NbTa4 (I4/mmm) by SevenNet-0 (machine-learned potential) (remark: without LO-TO splitting) => ω_max(Γ) 136 cm⁻¹
ScTaO4 (scandium tantalate) (C2/m) by DFT-PBEsol => v_t (polycrystal) 3.054 km s⁻¹, Θ_D (elastic) 429.0 K
MgRuGa (Pmmm) by MACE-MPA-0 (machine-learned potential) (remark: without LO-TO splitting) => ω_max(Γ) 271 cm⁻¹
Sr3Ca3SnS8 (R-3m) by r²SCAN+D3(BJ)-ATM => calculated E_g 1.49 eV
CuSn2 (Fm-3m), lattice fixed to that of PdSn2 by M06-SX (remark: doubtful) => density of states N(E) averaged over approximately E_F ± 0.2 eV 0.428 states/eV per atom, Fermi-surface average of v_F 13.08 10⁵ m/s
Rh3P3I5Cl (P31m) by rVV10 => E_mix (ref. RhPCl2 and RhPI2, both P3m1) 10.38 meV/atom
KLiTlTaSe4 (I222) by DFT (r2SCAN) => calculated E_g 2.35 eV
Mg2AlNbO6 (Fm-3m) by DFT (r2SCAN) => lowest photon energy hν with α ≥ 10 μm⁻¹ 4.122 eV, reflectance R at λ = 589 nm 13.99 %, real part of the complex refractive index at 589 nm 2.195, optical extinction coefficient at a wavelength of 589 nm 0.000, real part of the complex refractive index at 193 nm 1.595, optical extinction coefficient at a wavelength of 193 nm 0.973
Mg2Sc2N2SO (I4/mmm) by DFT (LDA) => direction-averaged hole mass m_h (harmonic mean) 0.321 m_e
MgCdZn2TeSe3 (Cm), sheared by +1.5% between the [010] and [001] axes by DD-r²SCANH => calculated minimum direct energy gap 2.622 eV
SrNiO3 (strontium nickelate) (P6_3mc) by PBEsol+U => elastic tensor component C11 178.1 GPa, elastic tensor component C12 54.93 GPa, elastic tensor component C13 21.19 GPa, elastic tensor component C33 201.2 GPa, elastic tensor component C44 -0.47 GPa
BaSr2Pb3Se4S2 (C2) by hybrid DFT (HSE06) => S–neighbour distance averaged over the 6 closest atoms 3.076 Å, Se–neighbour distance averaged over the 6 closest atoms 3.132 Å
V3Nb5 (P4/mmm) by DFT-PBEsol => volume per atom 15.8 Å³ per atom
Ba2IrNiO6 (Fm-3m) by SevenNet-0 (machine-learned potential) (remark: without LO-TO splitting) => ω_max(Γ) 669 cm⁻¹
Li4HfS4 (I-42m) by HSE12s => elastic tensor component C13 16.27 GPa, elastic tensor component C33 32.67 GPa, elastic tensor component C44 13.08 GPa, VRH Poisson's ratio 0.257, polycrystalline P-wave velocity 4.054 km s⁻¹, v_t (polycrystal) 2.319 km s⁻¹
SnNb2O6 (C2/c), -1.5% biaxial strain in the (001) plane by CHGNet 0.3.0 (machine-learned potential) => volume per atom 13.5 Å³ per atom; vs observed: unstrained SnNb2O6 (C2/c): volume = 12.87 Å³/atom (diffraction)
SrAgO2 (P4/mmm), +0.8% strain applied along the [001] axis by BEEF-vdW => calculated E_g 0.00 eV
delafossite PdCoO2 by DFT-PBEsol => phonon-induced electrical resistivity parallel to the basal plane at 300 K 2.960 uOhm cm, phonon-induced electrical resistivity in the c direction at 300 K 448.0 uOhm cm, total EPC strength λ 0.053, conduction-electron mean free path at 300 K 48.20 nm; vs observed: resistivity = 2.6 μΩ cm (delafossite, in the basal plane, 300 K, transport), resistivity = 2100 μΩ cm (delafossite, along c, 298 K)
Ga3Al3P2Sb4 (P3m1), -1.5% strain applied along the [11-20] axis by DFT (LDA) => E(ε) − E(0) 1.525 meV/atom, applied uniaxial stress (σ > 0 for tension) -1.347 GPa
TiNb2RuN4 (Pmm2) by DFT (r2SCAN) => volume per atom 10.8 Å³ per atom
CaMg2Bi2 (P-3m1), under biaxial strain of -0.75% in the (0001) plane by DFT (r2SCAN) => calculated minimum direct energy gap 1.236 eV
half-Heusler TiCoAs (F-43m), pressure: 4 GPa by DFT-PBEsol => wavenumber of the lowest-lying optical phonon at the Brillouin zone centre (negative if imaginary) 268.2 cm⁻¹
TlNbO4 (P2/c) by DFT (r2SCAN) (remark: without LO-TO splitting) => ω_max(Γ) 775 cm⁻¹
CdScSe2 (R-3m) by PET-OMat-S (machine-learned potential) => volume per atom 23.5 Å³ per atom
Hg7S3SeTe3 (R3m) by hybrid DFT (HSE06) => calculated E_g 0.00 eV
CuInSnTe4 (I-4) by GW (G0W0 from HSE06) => calculated E_g 1.38 eV
CoPt4 (I4/m) by DFT (r2SCAN) => density of states N(E) averaged over approximately E_F ± 0.4 eV 0.968 states/eV per atom, near-E_F spin polarization -29.38 %, highest spin magnetic moment among all atomic sites 2.254 Bohr magnetons
Hf3NbCN3 (Amm2) by hybrid DFT (HSE06) => volume per atom 11.5 Å³ per atom
Cs2KAlCl6 (Fm-3m) by M08-SO => calculated minimum direct energy gap 8.333 eV
Zr2Sn (Cmmm) by r²SCAN+rVV10 => ΔE_f -0.53 eV atom⁻¹
CaPdRuSiGe (C222_1) by PET-OMat-S (machine-learned potential) => volume per atom 17.9 Å³ per atom
TiPtAuAg (I-4m2) by DFT-PBEsol => Θ_D (elastic) 260.8 K